PBEsol gives cubic Ta3Cr (Pm-3n) (in the unit cell of Mo3Cr) a mean density of states in a window of roughly ±0.2 eV centred on EF of 1.249 states/eV per atom and an electron spin polarization in an energy window around EF of -0.84 %.
SOGGA predicts that HfZrZn2 (Fm-3m) has a mean density of states in a window of roughly ±0.2 eV centred on EF of 0.247 states/eV per atom, an average Fermi velocity of 4.068 10⁵ m/s, a direction-averaged Drude plasma frequency of 2.087 eV and a bulk resistivity × MFP, directional mean of 50.02 10⁻¹⁶ Ω m².
LDA predicts that tetragonal IrPtSn4 (P4/mmm) has a mean density of states in a window of roughly ±0.2 eV centred on EF of 0.282 states/eV per atom.
PBEsol+SOC predicts that tetragonal ScRuCo2C (P4/mmm) ((001) in-plane biaxial strain of +1%) has a mean density of states in a window of roughly ±0.2 eV centred on EF of 0.431 states/eV per atom, a maximum spin magnetic moment on a single atom of 0.550 Bohr magnetons and a highest atom-resolved orbital moment mL in absolute value of 0.007 Bohr magnetons.
mBEEF gives monoclinic SrCu2Ga (C2/m) a mean density of states in a window of roughly ±0.2 eV centred on EF of 0.446 states/eV per atom and an average Fermi velocity of 6.727 10⁵ m/s.
r2SCAN+SOC gives cubic Ru3Pt (Pm-3m) (in the unit cell of Fe3Pt) a mean density of states in a window of roughly ±0.2 eV centred on EF of 0.894 states/eV per atom.
HISS predicts that CaAgZn2Al (Imm2) (on the lattice of SrAgZn2Al) has a mean density of states in a window of roughly ±0.2 eV centred on EF of 0.394 states/eV per atom.
HSE06 predicts that hexagonal Zr2AgAuZn2 (P-6m2) has a mean density of states in a window of roughly ±0.2 eV centred on EF of 0.545 states/eV per atom.
PBEsol predicts that cubic HfTa (Fd-3m) (in the unit cell of HfW) has a mean density of states in a window of roughly ±0.2 eV centred on EF of 1.469 states/eV per atom and an average Fermi velocity of 4.727 10⁵ m/s.
HSE06 predicts that Ta3Al2 (P4/mbm) has a mean density of states in a window of roughly ±0.2 eV centred on EF of 0.230 states/eV per atom.
r2SCAN predicts that rhombohedral CoNiGeSi3 (R3m) (+1.6% [0001] uniaxial strain, lateral dimensions fixed) has a mean density of states in a window of roughly ±0.2 eV centred on EF of 0.201 states/eV per atom, an E(ε) − E(0) of 2.718 meV per atom and a uniaxial stress σ (positive in tension) of 4.059 GPa.
HSE06 gives tetragonal Ti2ZnAl (I4/mmm) a mean density of states in a window of roughly ±0.2 eV centred on EF of 0.648 states/eV per atom, an average Fermi velocity of 3.966 10⁵ m/s, a G_Hill of 49.43 GPa, an E_Hill of 130.0 GPa, an elastic stiffness coefficient c11 of 179.2 GPa and an elastic stiffness coefficient c12 of 69.62 GPa.
v2-sregTM predicts that tetragonal AuAgAl2 (P4/mmm) has a mean density of states in a window of roughly ±0.2 eV centred on EF of 0.281 states/eV per atom.
PBEsol predicts that tetragonal ZrTaSi (I4/mmm) ([001]–[100] shear strain: +3%) has a mean density of states in a window of roughly ±0.2 eV centred on EF of 0.500 states/eV per atom, an E(ε) − E(0) of 4.320 meV per atom and a stress in shear of 2.605 GPa.
r2SCAN predicts that Nb3Mo3RuIr (Pmm2) has a mean density of states in a window of roughly ±0.2 eV centred on EF of 0.949 states/eV per atom.
WC predicts that hexagonal ordered Ta2Ge0.5Si0.5N (P-6m2) (in the unit cell of V4GeSiN2) has a mean density of states in a window of roughly ±0.2 eV centred on EF of 0.503 states/eV per atom.
rVV10 predicts that trigonal Hf2TiS2Se4 (P3m1) ((0001) in-plane biaxial strain of -3%) has a mean density of states in a window of roughly ±0.2 eV centred on EF of 0.191 states/eV per atom, an E(ε) − E(0) of 19.08 meV per atom and an avg. in-plane stress (+ = tension) of -4.461 GPa.
LAK gives orthorhombic Ir2Ru (Immm) a mean density of states in a window of roughly ±0.2 eV centred on EF of 0.827 states/eV per atom and an average Fermi velocity of 6.148 10⁵ m/s.
HSE06 predicts that tetragonal Y2MgAl (P4/mmm) has a mean density of states in a window of roughly ±0.2 eV centred on EF of 0.464 states/eV per atom, an average Fermi velocity of 4.247 10⁵ m/s, a G_Hill of 37.16 GPa, an E_Hill of 90.75 GPa, an elastic stiffness coefficient c11 of 80.37 GPa and an elastic stiffness coefficient c12 of 39.82 GPa.
OFR2 predicts that tetragonal Pt5CdP (P4/mmm) has a mean density of states in a window of roughly ±0.2 eV centred on EF of 0.427 states/eV per atom.
HSE06 predicts that tetragonal MoPd3 (I4/mmm) has a mean density of states in a window of roughly ±0.2 eV centred on EF of 0.519 states/eV per atom, an average Fermi velocity of 5.452 10⁵ m/s, a G_Hill of 96.36 GPa, an E_Hill of 254.3 GPa, an elastic stiffness coefficient c11 of 319.5 GPa and an elastic stiffness coefficient c12 of 212.6 GPa.
WC predicts that rhombohedral SrTaN2 (R-3m) (in the unit cell of CaTaN2) has a mean density of states in a window of roughly ±0.2 eV centred on EF of 0.319 states/eV per atom and an average Fermi velocity of 6.075 10⁵ m/s.
SCAN+rVV10 predicts that AlB2-type yttrium disilicide (+3.6% [1-100] uniaxial strain, lateral dimensions fixed) has a mean density of states in a window of roughly ±0.2 eV centred on EF of 0.549 states/eV per atom, an average Fermi velocity of 7.230 10⁵ m/s and a uniaxial stress σ (positive in tension) of 2.833 GPa.
PBEsol gives Re5Ga (Cmmm) a mean density of states in a window of roughly ±0.2 eV centred on EF of 0.955 states/eV per atom, a G_Hill of 78.51 GPa, an E_Hill of 217.8 GPa, a VRH Poisson's ratio of 0.387, a longitudinal acoustic velocity (polycrystalline average) of 4.731 km/s and a vt (polycrystal) of 2.029 km/s.
r2SCAN predicts that hexagonal W6GeSi2 (P-62m) has a mean density of states in a window of roughly ±0.2 eV centred on EF of 0.487 states/eV per atom.
LAK gives tetragonal ScAu4 (I4/m) (uniaxial [110] strain of +2.4%) a mean density of states in a window of roughly ±0.2 eV centred on EF of 0.278 states/eV per atom.
HSE06 gives orthorhombic BaSrCu3O5 (Amm2) (-3% biaxial (001) strain at constant perpendicular cell length) a mean density of states in a window of roughly ±0.2 eV centred on EF of 0.236 states/eV per atom, an E(ε) − E(0) of 18.13 meV per atom and an avg. in-plane stress (+ = tension) of -7.370 GPa.
PBEsol predicts that tetragonal HfZrCdAg (P4mm) has a mean density of states in a window of roughly ±0.2 eV centred on EF of 0.485 states/eV per atom, an average Fermi velocity of 4.531 10⁵ m/s, a G_Hill of 40.94 GPa, an E_Hill of 108.7 GPa, an elastic stiffness coefficient c11 of 156.3 GPa and an elastic stiffness coefficient c12 of 54.80 GPa.
OFR2 predicts that orthorhombic RhPt2Zn (Cmmm) (-4.5% biaxial (001) strain at constant perpendicular cell length) has a mean density of states in a window of roughly ±0.2 eV centred on EF of 0.704 states/eV per atom, an average Fermi velocity of 5.328 10⁵ m/s, an E(ε) − E(0) of 121.4 meV per atom and an avg. in-plane stress (+ = tension) of -33.95 GPa.
rVV10 gives Na (Im-3m) (-2.25% biaxial strain in the (111) plane) a mean density of states in a window of roughly ±0.2 eV centred on EF of 0.436 states/eV per atom, an average Fermi velocity of 10.96 10⁵ m/s, a direction-averaged Drude plasma frequency of 6.262 eV, a bare in-plane plasma frequency ωp,ab of 6.265 eV, an unscreened plasma frequency along c of 6.257 eV and a bulk resistivity × MFP, directional mean of 13.28 10⁻¹⁶ Ω m². In the lab, unstrained Na (Im-3m) shows a plasma energy of 5.7 eV (Drude fit to optical data) and a plasma energy of 5.91 eV (from optical plasma edge, core polarisation neglected).
PBEsol predicts that orthorhombic AuAgCu (Imm2) has a mean density of states in a window of roughly ±0.2 eV centred on EF of 0.268 states/eV per atom, an average Fermi velocity of 10.91 10⁵ m/s, a G_Hill of 30.67 GPa, an E_Hill of 86.11 GPa, a direction-averaged Drude plasma frequency of 7.847 eV and a bulk resistivity × MFP, directional mean of 9.404 10⁻¹⁶ Ω m².
optB88-vdW gives VTiCN (R3m) (at 7.5 GPa) a mean density of states in a window of roughly ±0.2 eV centred on EF of 0.425 states/eV per atom and an average Fermi velocity of 4.232 10⁵ m/s.